DFT results

formula	space group	case	functional	volume [Å³/atom]	lab value
VF2	P312	-	r2SCAN+rVV10	12.3	VF2 (P42/mnm): volume 12.44 Å³/atom (diffraction)
KScP2S7	C2	-	HSEsol	24.6	-
CaRu2GeSi	P4/nmm	-	r2SCAN	17.4	-
Nd2O2(SO4)	C2/c	-	r2SCAN+rVV10	12.9	Nd2O2(SO4) (I222): volume 12.90 Å³/atom (300 K, diffraction)
RbLiMg2Bi2	P4/nmm	-	HSEsol	30.1	-
NaB2F7	C2	-	r2SCAN	13.3	-
LiAgPdI6	R-3	-	r2SCAN+rVV10	31.6	-
La2GeBr2	P-3m1	-	r2SCAN+rVV10	33.3	-
CuHgPS4	Pc	-	r2SCAN+rVV10	20.2	-
(PBrCl2)(PBr2Cl)	P1	-	r2SCAN+D4	31.0	-
M'-LuTaO4	P2/c	-	r2SCAN+rVV10	11.7	volume 11.92 Å³/atom (diffraction)
KNa2MnH5	I4/mcm	-	r2SCAN	14.5	-
Cs2Li3In3O7	P31m	-	r2SCAN	14.1	-
CaCo3B2	P6/mmm	-	r2SCAN	10.6	-
RbCu4TeS2	P4/mmm	-	r2SCAN	19.9	-
SiHBr3	Pnma	-	r2SCAN+D4	29.5	-
CsSnS3	P-1	-	r2SCAN+rVV10	30.2	-
Sc6AlSnB2	Fm-3m	-	PBE	20.1	-
K2MgSi2O6	I-42m	-	r2SCAN	14.5	-
KLiCu2Te2	P-3m1	-	r2SCAN+rVV10	22.7	-
Tl2CdSnSe4	I-42m	-	HSEsol	27.4	-
NaBa2ReO6	Fm-3m	-	r2SCAN	14.3	volume 14.18 Å³/atom (diffraction)
K2W3Mo3Se6	P31m	-	r2SCAN+rVV10	23.9	-
Cs2NaCo(CN)6	Fm-3m	-	r2SCAN	20.1	-
SeO2	Ibam	-	r2SCAN+rVV10	15.6	SeO2 (P42/mbc): volume 14.65 Å³/atom (173 K, diffraction)
KOs2In6Sn3	P6/mmm	-	r2SCAN	24.9	-
antiperovskite Sm3SnC	-	-	r2SCAN	25.3	-
alpha-AgSbS2	C2/c	-	PBE	24.7	volume 23.17 Å³/atom (diffraction)
Ba2ZrP2Cl2	R-3m	without spin polarization	PBE	31.1	-
orthorhombic CsSrCl3	Pnma	-	PBE	36.6	-
LaRhSiH	P4/nmm	-	r2SCAN	16.9	-
NaSnCl3	R3m	-	r2SCAN	33.2	-